Within r²SCAN, rhombohedral Al3In4P5As2 [R3m, rhombohedral] is found to have a mean atomic volume of 24 Å³/atom. Within GGA-PBEsol, LiTaO2 [P3m1] (P3m1 order with 25% unlike pairs) is found to have a mean atomic volume of 10 Å³/atom. trigonal sodium zirconium chloride NaZr2Cl6 [P-31m, trigonal] was studied in SevenNet-0 (machine-learned potential), where its mean atomic volume equals 25 Å³/atom. SrAg2GeS3Se [P2] was studied in GGA-PBEsol, where its mean atomic volume equals 23 Å³/atom. Within r²SCAN, orthorhombic Sn2Al2AgLiSe8 [Imm2, orthorhombic] (+1% uniaxial strain along [001]) is found to have a mean atomic volume of 24 Å³/atom. orthorhombic TaSb2PO10 [Fmmm, orthorhombic] (at 8 GPa) was studied in r²SCAN, where its mean atomic volume equals 11 Å³/atom. Ge3SnSeTe3 [R3m] was studied in r²SCAN, where its mean atomic volume equals 28 Å³/atom. Zn3NbAu4 [P4/mmm] was studied in PET-MAD-S 1.6 (machine-learned potential), where its mean atomic volume equals 16 Å³/atom. Within r²SCAN+SOC, rhombohedral MgCd4STe4 [R3m, rhombohedral] is found to have a mean atomic volume of 33 Å³/atom. rhombohedral silver gallium sulfide AgGaS2 [R-3m, rhombohedral] was studied in MACE-MPA-0+D3(BJ) (machine-learned potential), where its mean atomic volume equals 20 Å³/atom. Measurements on AgGaS2 (I-42d) find a volume of 21.30 Å³/atom (diffraction). cubic Zn6GeO8 [Fm-3m, cubic] (at 6 GPa) was studied in MACE-MPA-0 (machine-learned potential), where its mean atomic volume equals 13 Å³/atom. monoclinic tantalum cobalt telluride TaCoTe2 [P21/c, monoclinic] was studied in rev-vdW-DF2, where its mean atomic volume equals 22 Å³/atom. As measured, TaCoTe2 (P21/c) has a volume of 22.21 Å³/atom (298 K, diffraction). tetragonal intermetallic Pt5Sn2 [P4/mmm, tetragonal] was studied in optB86b-vdW, where its mean atomic volume equals 18 Å³/atom. Within GAM, cubic intermetallic Cr2Ru [Fd-3m, cubic] is found to have a mean atomic volume of 12 Å³/atom. Within MACE-MPA-0 (machine-learned potential), YO2 [Fm-3m] is found to have a mean atomic volume of 14 Å³/atom. Experiment gives YO2 (P21/c) a volume of 17.16 Å³/atom (diffraction). In5BP5Sb [Pmm2] was studied in MACE-MPA-0 (machine-learned potential), where its mean atomic volume equals 25 Å³/atom. Within r²SCAN, cubic perovskite MnKCl3 is found to have a mean atomic volume of 25 Å³/atom. Within HSE06, rhombohedral intermetallic Rb2K2ZnBi2 [R-3m, rhombohedral] is found to have a mean atomic volume of 48 Å³/atom. BaCu2O3 [Cmmm] was studied in GGA-PBEsol, where its mean atomic volume equals 15 Å³/atom. Within r²SCAN, Mn5Si2Al [I4/mmm] is found to have a mean atomic volume of 11 Å³/atom. Within r²SCAN, monoclinic intermetallic MnCo4Pd [P2/m, monoclinic] is found to have a mean atomic volume of 12 Å³/atom. Within HSE06, orthorhombic magnesium zirconium nitride MgZr4N5 [Immm, orthorhombic] (+1.5% biaxial strain in the (001) plane) is found to have a mean atomic volume of 12 Å³/atom. monoclinic molybdenum selenide MoSe3 [P21/c, monoclinic] was studied in PET-MAD-S 1.6 (machine-learned potential), where its mean atomic volume equals 23 Å³/atom. RhIrAl [Fmmm] was studied in SevenNet-0 (machine-learned potential), where its mean atomic volume equals 15 Å³/atom.